First-principles data

With PBEsol, we obtain for a (100)-oriented AsCdCs surface (space group P4/nmm) (9.2-Å-thick slab) an IP of 2.90 eV.

With PBEsol, we obtain for S substituting for O in Ti4Ni2O (space group Fd-3m) (1 in 4) (remark: doubtful: two programs disagree under PBEsol) a M_tot per cell of 0.000 μB.

Calculations on a (10-10)-oriented strontium monotelluride surface (space group P6_3/mmc) (8.0-Å-thick slab) with r2SCAN yield a conduction band minimum below the vacuum level of 2.89 eV. Experiment gives SrTe (Fm-3m) an electron affinity of 2.4 eV (temperature dependence of conductivity and thermionic emission).

Calculations on a neutral Ti vacancy (5-fold site) in Ti10Ge3Si3 (space group P-62m) (32-atom cell) with PBEsol yield a DOS within ~0.4 eV of EF of 0.725 states/eV per atom.

With MS-PBEl, we obtain for calcium at the sodium position (Ca(Na)) (site 1 of 2) in AgCl6Na2Pb (space group R3) (1-in-8 replacement) (remark: doubtful: it includes the strain energy of another functional's geometry) a substitutional energy of -3.57 eV.

Calculations on CsMg4P4Rb3 (space group I4mm) with TPSS yield a conduction-band effective mass of 0.20 m_0.

Calculations on Al8Cu2Ni2RuW3 (space group Fmmm) with r2SCAN (remark: doubtful: the cell and its end members may not have kept one structure) yield an E_mix (ref. Ru2NiCuAl4 and W2NiCuAl4, both Pmmm) of 56.91 meV per atom.

With r2SCAN, we obtain for lead at the sodium position (Pb(Na)) in sodium hydrogen fluoride (space group R-3m) (1-in-8 replacement) a computed width of the largest electronic gap close to EF of 4.764 eV and a computed E_gap (HOMO-LUMO) of 0.971 eV.